Calculated properties

[PET-MAD-S 1.6+D3(BJ) (machine-learned potential)] CdKRbTe2 (I-4m2, tetragonal): mean atomic volume = 37.9 Å³ per atom
[r²SCAN] AlLaZn (Imma, orthorhombic): mean atomic volume = 21.6 Å³ per atom
[optB86b-vdW] O3TiZn (Cmc21, orthorhombic): mean atomic volume = 10.7 Å³ per atom
[PET-OMAD-S (machine-learned potential)] ordered Sn0.875Si0.125 (R3m, rhombohedral), +1.5% equibiaxial strain in (11-20): mean atomic volume = 33.4 Å³ per atom
[Tersoff (force field)] Ge2Si (C2221, orthorhombic): mean atomic volume = 20.5 Å³ per atom
[PBEsol+D3(BJ)] BaBi2O6 (P-31m, trigonal): mean atomic volume = 17.3 Å³ per atom
[HSE06] PtWZr6 (I4/mmm, tetragonal), [110] axis strained uniaxially by -2.4%: mean atomic volume = 20.5 Å³ per atom
[PBEsol] AsB4PSb2 (R3m, rhombohedral): mean atomic volume = 15.1 Å³ per atom
[HSE06] Cu4YZn2 (I4/mmm, tetragonal), +1.5% equibiaxial strain in (001): mean atomic volume = 15.4 Å³ per atom
[PBEsol] Hf2TiPt9 (P-3m1), -1.5% biaxial strain in the (0001) plane: mean atomic volume = 15.2 Å³ per atom
[PBEsol] cubic GaSb: mean atomic volume = 28.5 Å³ per atom
[PBEsol] C15 Co2Zr (Fd-3m, cubic): mean atomic volume = 13.1 Å³ per atom; vs measured: volume = 13.89 Å³/atom (diffraction)
[r²SCAN] CMo2Si2 (P63/mmc, hexagonal): mean atomic volume = 13.9 Å³ per atom
[MACE-MPA-0 (machine-learned potential)] 15R-SZn, [11-20] axis strained uniaxially by +1.2%: mean atomic volume = 20.4 Å³ per atom; vs measured: unstrained SZn (15-layer polytype, R3m): volume = 19.85 Å³/atom (diffraction)
[HSE06+D3] HRhS2 (Pmn21), +2% biaxial strain in the (010) plane: mean atomic volume = 16.1 Å³ per atom
[PBEsol] CSi (Imm2, orthorhombic), +1.5% equibiaxial strain in (010): mean atomic volume = 11.1 Å³ per atom; vs measured: unstrained CSi (R3m): volume = 10.35 Å³/atom (diffraction)
[r²SCAN] Ga3Al2Bi3Sb2 (C2): mean atomic volume = 30.9 Å³ per atom
[r²SCAN] In2N5Sc2Y (Cm, monoclinic), +4.5% equibiaxial strain in (001): mean atomic volume = 13.3 Å³ per atom
[BEEF-vdW] Zr2Pt2S2Te5Se (Cm): mean atomic volume = 26.6 Å³ per atom
[r²SCAN] AgCuSc2Se4 (I-42m), +1.5% uniaxial strain along [001]: mean atomic volume = 25.8 Å³ per atom
[HSE06] AuZn5 (P-62m, hexagonal), P = 10 GPa: mean atomic volume = 13.8 Å³ per atom
[r²SCAN] cubic ClCsO4: mean atomic volume = 20.3 Å³ per atom; vs measured: volume = 21.01 Å³/atom (diffraction)
[vdW-DF2] Au5Co (Cmmm, orthorhombic) (remark: not the ground state): mean atomic volume = 19.4 Å³ per atom
[PBEsol] As3CdO6Tl (R3, rhombohedral): mean atomic volume = 19.4 Å³ per atom